DFT results

Ga2Ba3Si4 [#12]; r2SCAN meta-GGA; length of lattice vector a 12.58 angstrom; lattice parameter b 4.208 angstrom; unit-cell edge length c 8.865 angstrom
Ru2WV3, (010)-oriented slab, about 13 Å thick ({110} on the underlying cubic axes); DFT (PBEsol); length of lattice vector a 4.236 angstrom; lattice parameter b 5.997 angstrom; mean distance to the closest neighbouring atom 2.528 angstrom; thickness excluding van der Waals radii 10.56 angstrom
1T-HfSe2 [#164], ruthenium replacing hafnium, 11.1% Ru; r²SCAN+rVV10; length of lattice vector a 3.710 angstrom; unit-cell edge length c 6.202 angstrom; average distance from the dopant site to its 6 nearest neighbors 2.572 angstrom; relative change in volume per atom -2.292 %
BiPbPO5 [#2]; HSE06 hybrid DFT; length of lattice vector a 5.985 angstrom; lattice parameter b 6.996 angstrom; unit-cell edge length c 7.016 angstrom
HfMoN2 [P-6m2]; DFT (PBEsol); length of lattice vector a 3.610 angstrom; unit-cell edge length c 4.384 angstrom
Cd4SnS5 [I4/mmm]; r2SCAN meta-GGA; length of lattice vector a 3.918 angstrom; unit-cell edge length c 27.46 angstrom; density ρ 5.740 g/cc; mean distance to the closest neighbouring atom 2.707 angstrom; minimum distance between any two atoms 2.689 angstrom
Cd2SPo [#122]; r2SCAN meta-GGA; length of lattice vector a 6.319 angstrom; unit-cell edge length c 12.51 angstrom; density ρ 6.196 g/cc; mean distance to the closest neighbouring atom 2.653 angstrom; avg. distance from S to its 4 NNs 2.568 angstrom
LaBa4O5 [#79], fluorine replacing oxygen (next to 5 Ba and 1 La), 1 in 15; r2SCAN meta-GGA; length of lattice vector a 8.617 angstrom; unit-cell edge length c 5.460 angstrom; average distance from the dopant site to its 6 nearest neighbors 2.802 angstrom; relative change in volume per atom -0.074 %
Pt3Al [I4/mcm], W substituting for Pt (site 1 of 2), 1 in 24; r2SCAN meta-GGA; length of lattice vector a 5.523 angstrom; unit-cell edge length c 7.773 angstrom; average distance from the dopant site to its 12 nearest neighbors 2.760 angstrom; relative change in volume per atom 0.425 %
PtCo4PdCu2 [#123]; r2SCAN meta-GGA; length of lattice vector a 3.568 angstrom; unit-cell edge length c 7.727 angstrom; density ρ 11.22 g/cc; mean distance to the closest neighbouring atom 2.523 angstrom; avg. distance from Pt to its 12 NNs 2.591 angstrom
AuCuRb2Cl2Br4 [#139]; r2SCAN meta-GGA; length of lattice vector a 7.498 angstrom; unit-cell edge length c 10.70 angstrom; density ρ 4.537 g/cc; mean distance to the closest neighbouring atom 2.650 angstrom; minimum distance between any two atoms 2.161 angstrom
1T-HfS2 [P-3m1], Ge substituting for S, 5.56% Ge; r²SCAN+D3(BJ); length of lattice vector a 3.626 angstrom; average distance from the dopant site to its 3 nearest neighbors 2.807 angstrom
cubic Laves phase Rh2Sm; DFT (PBEsol); length of lattice vector a 7.489 angstrom [measured: a = 7.537 Å (powder X-ray diffraction at room temperature)]
chalcopyrite SnZnP2 [#122], iron replacing tin, 1 in 8; r2SCAN meta-GGA; length of lattice vector a 5.612 angstrom; unit-cell edge length c 11.24 angstrom; average distance from the dopant site to its 4 nearest neighbors 2.328 angstrom; relative change in volume per atom -1.980 %
VNbO5 [#62], indium replacing vanadium, 1 in 4; r2SCAN meta-GGA; length of lattice vector a 12.18 angstrom; lattice parameter b 5.594 angstrom; unit-cell edge length c 7.105 angstrom; average distance from the dopant site to its 4 nearest neighbors 1.998 angstrom; relative change in volume per atom 4.843 %
T′-phase CuLa2O4, lutetium replacing lanthanum, 1 in 10; r2SCAN meta-GGA; length of lattice vector a 3.973 angstrom; unit-cell edge length c 12.51 angstrom; average distance from the dopant site to its 4 nearest neighbors 2.204 angstrom; relative change in volume per atom -1.787 %
Sn2Mg2S3Te [P4mm]; r2SCAN meta-GGA; length of lattice vector a 3.802 angstrom; unit-cell edge length c 14.21 angstrom; density ρ 4.121 g/cc; mean distance to the closest neighbouring atom 2.676 angstrom; avg. distance from Sn to its 4 NNs 2.891 angstrom
Cr2Mo [#194]; r2SCAN meta-GGA; length of lattice vector a 4.782 angstrom; unit-cell edge length c 7.845 angstrom
W4TaS8Se2 [#1], arsenic replacing selenium (site 2 of 2), 1 in 4; r²SCAN+D3(BJ); length of lattice vector a 3.236 angstrom; lattice parameter b 6.407 angstrom; unit-cell edge length c 14.13 angstrom; average distance from the dopant site to its 3 nearest neighbors 2.513 angstrom; relative change in volume per atom -0.855 %
ordered Mg0.25Cd0.25Zn0.5Te [#160]; r2SCAN meta-GGA; length of lattice vector a 4.455 angstrom; unit-cell edge length c 43.98 angstrom
V6MgP4 [#187]; r2SCAN meta-GGA; length of lattice vector a 7.240 angstrom; unit-cell edge length c 3.272 angstrom
SnAu5 [#155]; r2SCAN meta-GGA; length of lattice vector a 5.156 angstrom; unit-cell edge length c 14.38 angstrom [measured: a = 5.092, c = 14.333 Å (diffraction)]
thortveitite (Sc2Si2O7) [C2/m], Ni substituting for Sc, 1 in 6; r2SCAN meta-GGA; length of lattice vector a 6.471 angstrom; lattice parameter b 8.460 angstrom; unit-cell edge length c 4.677 angstrom; average distance from the dopant site to its 6 nearest neighbors 2.031 angstrom; relative change in volume per atom -1.763 %
Sn2GeTe4 [#2], aluminum replacing tin, 1 in 10; r2SCAN meta-GGA; length of lattice vector a 4.179 angstrom; lattice parameter b 7.358 angstrom; unit-cell edge length c 8.303 angstrom; average distance from the dopant site to its 6 nearest neighbors 2.891 angstrom; relative change in volume per atom -0.600 %
Al3In3PAs5 [#6], tellurium replacing arsenic (site 3 of 5), 1 in 10; r2SCAN meta-GGA; length of lattice vector a 7.232 angstrom; lattice parameter b 4.156 angstrom; unit-cell edge length c 10.31 angstrom; average distance from the dopant site to its 4 nearest neighbors 2.813 angstrom; relative change in volume per atom 2.866 %
wolframite-type MoZnO4, magnesium replacing zinc, 1 in 8; r2SCAN meta-GGA; length of lattice vector a 4.679 angstrom; lattice parameter b 5.737 angstrom; unit-cell edge length c 4.871 angstrom; average distance from the dopant site to its 6 nearest neighbors 2.093 angstrom; relative change in volume per atom 0.015 %
NiAs-type SnPt, manganese replacing platinum, 12.5% Mn; r2SCAN meta-GGA; length of lattice vector a 4.159 angstrom; unit-cell edge length c 5.455 angstrom; average distance from the dopant site to its 8 nearest neighbors 2.770 angstrom; relative change in volume per atom 0.639 %
MnSe2O5 [#15]; HSE06 hybrid DFT; length of lattice vector a 8.029 angstrom; lattice parameter b 10.96 angstrom; unit-cell edge length c 5.962 angstrom
Al [#139], substitutional lead, 1 in 36; r2SCAN meta-GGA; length of lattice vector a 2.832 angstrom; unit-cell edge length c 4.073 angstrom; average distance from the dopant site to its 12 nearest neighbors 2.965 angstrom; relative change in volume per atom 2.985 %
CoGd2BaO5 [#71], nickel replacing cobalt, 1 in 4; DFT (PBEsol); length of lattice vector a 3.700 angstrom; lattice parameter b 5.771 angstrom; unit-cell edge length c 11.44 angstrom; average distance from the dopant site to its 2 nearest neighbors 1.873 angstrom; relative change in volume per atom -0.134 %
Sn5Ge2Si5 [#1]; r2SCAN meta-GGA; length of lattice vector a 4.210 angstrom; lattice parameter b 7.314 angstrom; unit-cell edge length c 11.10 angstrom
Cu2PdY3 [#123]; r2SCAN meta-GGA; length of lattice vector a 3.474 angstrom; unit-cell edge length c 10.45 angstrom